[MACE-MPA-0 (machine-learned potential)] orthorhombic CuSn₂CdO₄ in Imm2, No. 44 (remark: doubtful: it relaxed to a cell whose proportions differ from the given one's by over 8%): volume = 19.9 Å³ per atom
[PET-MAD-S 1.6 (machine-learned potential)] orthorhombic AlGaNP in Pmm2, No. 25, biaxial ε_∥ = -1%, (001) plane: volume = 14.9 Å³ per atom
[MACE-MPA-0 (machine-learned potential)] rhombohedral PdRuSi₄ in R3̄m, No. 166 (remark: doubtful: it relaxed to a cell whose proportions differ from the given one's by over 8%): volume = 15.8 Å³ per atom
[PBEsol] trigonal Al₂Cu₂Ag₂Au₃ in P3m1, No. 156: volume = 15.3 Å³ per atom
[MACE-MPA-0 (machine-learned potential)] monoclinic AlInCu₂O₄ in P2/m, No. 10, biaxial ε_∥ = -0.8%, (001) plane: volume = 12.1 Å³ per atom
[MACE-MPA-0 (machine-learned potential)] monoclinic CuNiTi₂ in P2₁/m, No. 11: volume = 14.0 Å³ per atom
[PBEsol] monoclinic Ge₃Hf₃N₈ in Pm, No. 6: volume = 14.1 Å³ per atom
[PBE] cubic Sb (antimony) in Pm3̄m, No. 221, at 0.5 GPa: volume = 29.8 Å³ per atom [expt.: Sb (Pm-3m) at ambient pressure: volume = 31.55 Å³/atom (diffraction)]